First-principles data

Q: What does DFT (PBEsol) give for LaLuAl2O6 (R32) (+2.4% biaxial strain in the (0001) plane)?
A: The computed bandgap energy is 4.77 eV.

Task: estimate the revTPSS result for rhombohedral AlGa₂LuO₆ (R3).
Answer: orientationally averaged effective hole mass (harmonic average) 1.903 m_e

Task: estimate the SevenNet-0 (machine-learned potential) result for Ga2PSb (R3m).
Answer: volume 24.9 Å^3/atom

Q: What does DFT (PBE) give for rhombohedral VTiC (R3m)?
A: The DOS within ~0.2 eV of EF is 0.889 states/eV per atom, the Fermi velocity averaged over the Fermi surface is 2.662 10⁵ m/s, the G_VRH is 44.33 GPa, the Young's modulus (Voigt–Reuss–Hill average) is 122.3 GPa, the C11 is 311.2 GPa and the C12 is 109.9 GPa.

Q: What does revPBE give for monoclinic Ge₂SiN₄ (Cc) ((100)-plane biaxial strain: +3%)?
A: The computed bandgap energy is 2.20 eV.

Task: estimate the GLLB-SC result for cubic TiSnSr₂O₆ (Fm-3m) (remark: doubtful).
Answer: orientationally averaged effective hole mass (harmonic average) 1.465 m_e

Q: What does DFT (PBEsol) give for monoclinic ordered Mg₀.₁₂₅Hg₀.₃₇₅Zn₀.₅S (Pm) (ε_[100] = +1.5%, uniaxial)?
A: The orientationally averaged effective hole mass (harmonic average) is 0.320 m_e, the strain energy Es is 0.924 meV/atom and the σ_uniaxial (tensile > 0) is 0.960 GPa.

Q: What does DFT (PBEsol) give for hexagonal Ce (elemental cerium) (P6₃/mmc)?
A: The energy relative to fcc is 86.39 meV/atom.

Q: What does DFT (PBEsol) give for rhombohedral AlB₃N₂P₂ (R3m) (under an applied pressure of 3 GPa)?
A: The orientationally averaged effective hole mass (harmonic average) is 0.396 m_e.

Q: What does DFT (PBEsol) give for rhombohedral V₃Zr₂N₅ (R-3m)?
A: The heat of formation is -1.38 eV atom⁻¹.

Q: What does PBE+D3(BJ) give for trigonal HfSSe (P3m1)?
A: The a-axis lattice constant is 3.661 Å, the lattice parameter c is 17.72 Å, the ρ_calc is 7.013 g/cc, the mean distance to the closest neighbouring atom is 2.598 Å, the shortest bond length from Hf to its first coordination sphere is 2.539 Å and the first-shell Hf bond distance (max.) is 2.672 Å.

Task: estimate the DFT (PBE) result for RuCoPtRh (P4mm) (remark: doubtful).
Answer: magnetization M 0.36 μ_B/atom

Q: What does DFT (PBE) give for tetragonal Sn₂Ru (P4₂/mnm)?
A: The minimum optical phonon frequency ω_min at the Γ point (imaginary modes negative) is 43.15 1/cm.

Q: What does WC give for tetragonal SiIn (I-4m2)?
A: The volume is 21.2 Å^3/atom.

Q: What does r2SCAN meta-GGA give for monoclinic Zn₅HgS₄Se₂ (Cm) ((001) in-plane biaxial strain of +1.5%, no out-of-plane cell relaxation)?
A: The conduction-band effective mass is 0.15 m_e.

Task: estimate the r2SCAN meta-GGA result for monoclinic NbTa₂HfC₄ (Cm) ((001)-plane biaxial strain: -2.25%).
Answer: first-shell C bond distance (max.) 2.289 Å and strain along the (001) plane normal 1.245 %

Q: What does PBE0@PBE give for MgZn3O4 (P3m1)?
A: The computed bandgap energy is 3.73 eV.
When MgZn3O4 (alloy, P63mc) is measured, the band gap is 3.83 eV (film, optical absorption).

Task: estimate the DFT (PBEsol) result for tetragonal Ru₂SnPb₃O₉ (P4/mmm).
Answer: a-axis lattice constant 3.983 Å, lattice parameter c 11.96 Å, ρ_calc 9.511 g/cc, mean distance to the closest neighbouring atom 2.133 Å, shortest bond length from Sn to its first coordination sphere 1.991 Å and first-shell Sn bond distance (max.) 2.080 Å

Q: What does PET-OMat-S (machine-learned potential) give for NiFe (P4mm) (-1.5% biaxial strain in the (001) plane)?
A: The strain energy Es is 3.843 meV/atom and the mean in-plane stress σ∥ (positive = tensile) is -3.866 GPa.

Q: What does DFT (PBEsol) give for SrCaPbTiO6 (I-4) (-1.5% biaxial strain in the (001) plane) (remark: doubtful)?
A: The orientationally averaged effective hole mass (harmonic average) is 4.217 m_e.

Task: estimate the rSCAN result for monoclinic WGeSi (Cm) (ε_[010] = +3%, uniaxial).
Answer: DOS within ~0.2 eV of EF 0.111 states/eV per atom

Task: estimate the SevenNet-l3i5 (machine-learned potential) result for rhombohedral NiRuSi₄ (R-3m) (remark: without LO-TO splitting).
Answer: highest-frequency Γ mode without LO–TO splitting 307 1/cm

Q: What does PW91 give for monoclinic ordered Cd₀.₂₅Zn₀.₇₅Se₀.₇₅Te₀.₂₅ (Cm) (ε_[010] = -1.2%, uniaxial)?
A: The computed bandgap energy is 0.31 eV.

Q: What does LAK give for Er (Fm-3m)?
A: The magnetization M is 3.30 μ_B/atom.
As measured, Er (phase not stated) has a saturation moment per atom of 9.1 μB (near 0 K).

Task: estimate the DFT (PBE) result for tetragonal Ti₂ZrBa₃Se₉ (P4mm) ((100)-plane biaxial strain: -2.4%).
Answer: DOS within ~0.4 eV of EF 0.252 states/eV per atom

Task: estimate the DFT (PBE) result for cubic perovskite lead(II) zirconate.
Answer: computed minimum direct band gap 2.451 eV

Task: estimate the DFT-LDA result for trigonal LaLuO₃ (lanthanum lutetium oxide) (P3m1).
Answer: computed bandgap energy 3.97 eV
Experimentally, LaLuO3 (perovskite, Pnma) has an optical gap of 5.6 eV.

Task: estimate the DFT (PBEsol) result for rhombohedral ordered Hg₀.₈Zn₀.₂Se (R3m) ((0001)-plane biaxial strain: +1%).
Answer: volume 28.0 Å^3/atom

Q: What does DFT-LDA give for hexagonal Ni₆BSi₂ (P-62m)?
A: The heat of formation is -0.53 eV atom⁻¹.

Task: estimate the r2SCAN meta-GGA result for monoclinic ordered Ta₀.₇₅Nb₀.₂₅NO (Cm) ((001)-plane biaxial strain: +2%) (remark: doubtful).
Answer: orientationally averaged effective hole mass (harmonic average) 2.024 m_e and strain energy Es 15.07 meV/atom

Q: What does DFT (PBEsol) give for rocksalt germanium(II) selenide?
A: The volume is 21.5 Å^3/atom.
In experiments on GeSe (Pnma), the volume is 22.57 Å³/atom (diffraction).

Q: What does MACE-MPA-0 (machine-learned potential) give for LaY3O6 (Pm)?
A: The heat of formation is -3.62 eV atom⁻¹.